DFT results

According to PBEsol, Mo_{Ti} (15-fold site) in SnTi3N (space group No. 63) (1 out of 18) has an a-axis length of 3.088 Å, a b-axis length of 11.30 Å, a c-axis lattice parameter of 8.358 Å, an average distance from the dopant site to its 2 nearest neighbors of 2.144 Å and a relative change in volume per atom of -0.190 %. At the r²SCAN level, Ag10Pd7Cu (space group No. 8) (middle impurity pair) shows an a-axis length of 16.93 Å, a b-axis length of 8.018 Å, a c-axis lattice parameter of 8.888 Å and a shortest Cu···Cu pair distance d_min of 4.043 Å. At the r²SCAN+rVV10 level, ZrSnO3 (space group No. 148) shows an a-axis length of 5.424 Å, a c-axis lattice parameter of 20.29 Å, a theoretical density of 4.972 g/cm³, a nearest-neighbor distance averaged over all atoms of 2.104 Å and an average spacing between adjacent layers of 6.762 Å. At the r²SCAN level, Zn3GeSb4 (space group No. 121) shows an a-axis length of 5.953 Å and a c-axis lattice parameter of 12.61 Å. At the PBEsol level, vanadium incorporated on the Fe sublattice in a sheet of NiFe2Te2 (1 out of 8) shows an a-axis length of 4.544 Å, a b-axis length of 5.960 Å, a geometric thickness (center to center of the outermost atoms) of 3.873 Å, an avg. dopant–NN distance of 2.046 Å and a relative variation of the area per atom of 0.243 %. At the r²SCAN level, TiVC (space group I-4m2) shows an a-axis length of 4.126 Å, a c-axis lattice parameter of 8.613 Å, a theoretical density of 5.020 g/cm³, a nearest-neighbor distance averaged over all atoms of 2.022 Å and a shortest nearest-neighbor distance of 1.989 Å. At the r²SCAN level, Sb_{Ge} (9-fold site) in Y5Ge6 (space group No. 65) (1 out of 18) shows an a-axis length of 4.015 Å, a b-axis length of 29.18 Å, a c-axis lattice parameter of 4.255 Å, an average distance from the dopant site to its 9 nearest neighbors of 3.052 Å and a relative change in volume per atom of 1.459 %. At the r²SCAN level, Co_{Mo} in Al2Mo3C (space group No. 213) (1 out of 12) shows an a-axis length of 6.817 Å, an average distance from the dopant site to its 2 nearest neighbors of 1.985 Å and a relative change in volume per atom of -1.592 %. According to r²SCAN, W_{Nb} in A15 PtNb3 (space group No. 223) (1 out of 24) has an a-axis length of 5.164 Å, an average distance from the dopant site to its 14 nearest neighbors of 2.985 Å and a relative change in volume per atom of -0.410 %. At the r²SCAN level, Sn2AlBa3O9 (space group No. 164) shows an a-axis length of 5.742 Å and a c-axis lattice parameter of 7.043 Å. According to r²SCAN, KAg3Te2 (space group C2/m) has an a-axis length of 17.47 Å, a b-axis length of 4.578 Å, a c-axis lattice parameter of 9.186 Å, a theoretical density of 6.109 g/cm³, a nearest-neighbor distance averaged over all atoms of 2.917 Å and a cell angle beta (conventional cell) of 113.9 degrees. Measurements on KAg3Te2 (C2/m) find a = 17.43, b = 4.587, c = 9.044 Å (published crystal structure, on the paper's own axes). At the r²SCAN level, GeSiCSn (space group No. 6) shows an a-axis length of 6.066 Å, a b-axis length of 3.652 Å and a c-axis lattice parameter of 6.541 Å. According to r²SCAN, I_{Te} in SnY3Te2 (space group No. 71) (I doping level: 10%) has an a-axis length of 4.400 Å, a b-axis length of 6.181 Å, a c-axis lattice parameter of 13.22 Å, an average distance from the dopant site to its 6 nearest neighbors of 3.259 Å and a relative change in volume per atom of 0.313 %. At the r²SCAN level, Ca_{Bi} in anti-ThCr2Si2-type BiLa2O2 (1 out of 5) shows an a-axis length of 4.153 Å, a c-axis lattice parameter of 14.12 Å, an average distance from the dopant site to its 20 nearest neighbors of 3.857 Å and a relative change in volume per atom of 2.935 %. According to r²SCAN+D3(BJ), PtTiS4 (space group No. 164) has an a-axis length of 3.482 Å and a c-axis lattice parameter of 21.89 Å. At the r²SCAN level, MnCu2GeSe4 (space group No. 121) shows an a-axis length of 5.679 Å and a c-axis lattice parameter of 11.06 Å. At the r²SCAN level, O_{N} (next to 6 Ta) in NbTaN2 (space group No. 164) (O doping level: 4.17%) shows an a-axis length of 2.914 Å, a c-axis lattice parameter of 17.66 Å, an average distance from the dopant site to its 6 nearest neighbors of 2.292 Å and a relative change in volume per atom of 0.041 %. According to r²SCAN, Se_{Sb} (next to 1 In and 5 Sn) in Sn2InSb3 (space group No. 139) (1 out of 15) has an a-axis length of 4.325 Å, a c-axis lattice parameter of 18.28 Å, an average distance from the dopant site to its 6 nearest neighbors of 3.026 Å and a relative change in volume per atom of -0.654 %. According to r²SCAN, As_{Sb} in Ga3InP3Sb (space group No. 25) (1 out of 4) has an a-axis length of 4.003 Å, a b-axis length of 8.113 Å, a c-axis lattice parameter of 5.686 Å, an average distance from the dopant site to its 4 nearest neighbors of 2.539 Å and a relative change in volume per atom of -1.405 %. At the HSE06 level, Ac2NOCl (space group No. 156) shows an a-axis length of 4.218 Å and a c-axis lattice parameter of 7.581 Å. At the r²SCAN level, defect chalcopyrite Ga2MnS4 shows an a-axis length of 5.457 Å and a c-axis lattice parameter of 10.27 Å. In the lab, it shows a = 5.46 Å (single crystal, X-ray diffraction). At the PBEsol level, Hf_{Mo} (site 1 of 2) in β-MoMgO4 (1 out of 4) shows an a-axis length of 10.39 Å, a b-axis length of 9.210 Å, a c-axis lattice parameter of 7.291 Å, an average distance from the dopant site to its 4 nearest neighbors of 1.963 Å and a relative change in volume per atom of 1.816 %. At the r²SCAN level, Ni3Mg (space group No. 12) shows an a-axis length of 8.192 Å, a b-axis length of 4.730 Å and a c-axis lattice parameter of 8.260 Å. At the r²SCAN level, Se substituting for As (site 3 of 4) in InGa5N2As4 (space group Pm) (1 in 8) shows an a-axis length of 6.626 Å, a b-axis length of 3.792 Å, a c-axis lattice parameter of 9.299 Å, an average distance from the dopant site to its 4 nearest neighbors of 2.566 Å and a relative change in volume per atom of 1.056 %. According to r²SCAN, Zn_{Au} (5-fold site) in BiGa4Au3Sr2 (space group No. 21) (1 out of 9) has an a-axis length of 6.405 Å, a b-axis length of 6.411 Å, a c-axis lattice parameter of 11.05 Å, an average distance from the dopant site to its 5 nearest neighbors of 2.557 Å and a relative change in volume per atom of -0.551 %. At the r²SCAN level, Al_{Sn} in α-Sn (Al doping level: 6.25%) shows an a-axis length of 6.514 Å, an average distance from the dopant site to its 4 nearest neighbors of 2.696 Å and a relative change in volume per atom of -2.388 %. According to r²SCAN, Pd_{Au} (next to 3 Au) in Au3Ba2Ge (space group No. 25) (Pd doping level: 4.17%) has an a-axis length of 4.418 Å, a b-axis length of 4.700 Å, a c-axis lattice parameter of 8.103 Å, an average distance from the dopant site to its 3 nearest neighbors of 2.779 Å and a relative change in volume per atom of -0.379 %. According to r²SCAN, Pb_{Na} in Na2RbCsS2 (space group No. 99) (1 out of 8) has an a-axis length of 4.914 Å, a c-axis lattice parameter of 7.544 Å, an average distance from the dopant site to its 4 nearest neighbors of 3.023 Å and a relative change in volume per atom of 4.228 %. According to r²SCAN, Sn3Ni2RhSc3 (space group No. 189) has an a-axis length of 7.292 Å, a c-axis lattice parameter of 3.529 Å, a theoretical density of 7.268 g/cm³, a nearest-neighbor distance averaged over all atoms of 2.721 Å and a shortest nearest-neighbor distance of 2.646 Å. At the r²SCAN level, La substituting for Ba in BaMnAl3 (space group Pm-3m) (1 in 8) shows an a-axis length of 4.737 Å, an average distance from the dopant site to its 12 nearest neighbors of 3.313 Å and a relative change in volume per atom of -1.270 %. According to r²SCAN, Ni7Hf3 (space group No. 2) has an a-axis length of 6.457 Å, a b-axis length of 6.528 Å and a c-axis lattice parameter of 7.549 Å. At the r²SCAN level, La_{Y} in Ga2Zn6Y (space group No. 123) (1 out of 4) shows an a-axis length of 4.082 Å, a c-axis lattice parameter of 8.904 Å, an average distance from the dopant site to its 16 nearest neighbors of 3.286 Å and a relative change in volume per atom of 1.295 %.